B3LYP predicts that Ba₂ZnWO₆ [#225] has an electronic permittivity of 4.28.
r²SCAN-L gives FeSi-type OsSi [#198] a lattice constant a of 4.788 Å. Experimentally, it has a = 4.729 Å (cubic).
HSEsol gives CaCuP2O7 [P21/c] a theoretical band gap of 4.2 eV.
vdW-DF2 gives PtPb [P63/mmc] a formation energy of -0.3 eV per atom. Experiment gives it a formation enthalpy of -69 kJ/mol (give or take 0.034, by direct synthesis calorimetry).
HISS gives RbTbSe₂ [#166] (geometry optimized at the r²SCAN+rVV10 level) (remark: 4f levels left out) a theoretical least direct gap of 3.90 eV.
PET-MAD, Reuss's bound at 300 K, on a structure that the potential relaxed and DFT didn't predicts that AlB2-type TiB₂ [#191] has a bulk modulus of 185 GPa. Experimentally, it has a bulk modulus of 240 GPa (hexagonal, from single-crystal elastic constants).
PET-OMat (a learned potential that was trained on PBE), at its own relaxed structure and not DFT's gives half-Heusler TiPtSn [F-43m] a volume of 20 Å³ per atom. In the lab, TiPtSn (F-43m) shows a volume of 19.48 Å³/atom (diffraction).
vdW-DF-cx predicts that half-Heusler GdPdBi has an isotropic shear modulus of 39.0 GPa, an isotropic Young's modulus of 102 GPa, an isotropic Poisson's ratio of 0.301, an elastic constant C11 of 138 GPa, an elastic constant C12 of 58.6 GPa and an elastic constant C13 of 58.6 GPa. Measurements on it find a Young's modulus of 102 GPa (half-Heusler, polycrystal, PEM).
B3LYP predicts that chalcopyrite ZnGeP2 [I-42d] (remark: without LO-TO splitting) has a highest zone-center phonon frequency of 380 cm⁻¹. As measured, it has a highest zone-centre phonon of 399 cm⁻¹ (optical phonon spectroscopy).
HSE06+D3 gives roquesite (CuInS₂) (remark: the highest of several in any direction) a LO phonon at Γ of 366 cm⁻¹.
PBE0 predicts that CaC₂ [#139] has a theoretical least direct gap of 4.54 eV.
HSE gives Rb₂ZrF₆ [#164] a theoretical band gap of 9.2 eV.
RPBE gives orthorhombic IrSi a volume of 15 Å³ per atom. When IrSi (Pnma) is measured, the volume is 13.99 Å³/atom (diffraction).
GGA-PBE predicts that La₄FeSb₂Se₁₀ [#57] (remark: in its own antiferromagnetic order) has a net magnetic moment of 0.0 μB per atom.
r²SCAN with independent particles and r²SCAN's gap, at long wavelengths predicts that rutile TiO₂ [#136] (geometry optimized with r2SCAN) has a refractive index of 2.65 and a birefringence of 0.211. When TiO2 (P42/mnm) is measured, the refractive index is 2.8 (rutile, at 550 nm, mean index) and the size of the birefringence is 0.287 (rutile, mean value).
optB88-vdW predicts that Na₃Li(SO₄)₂·6H₂O [#161] has an isotropic shear modulus of 16.7 GPa, an isotropic Young's modulus of 43.1 GPa, an isotropic Poisson's ratio of 0.291, an elastic constant C11 of 58.3 GPa, an elastic constant C12 of 22.7 GPa and an elastic constant C13 of 21.8 GPa.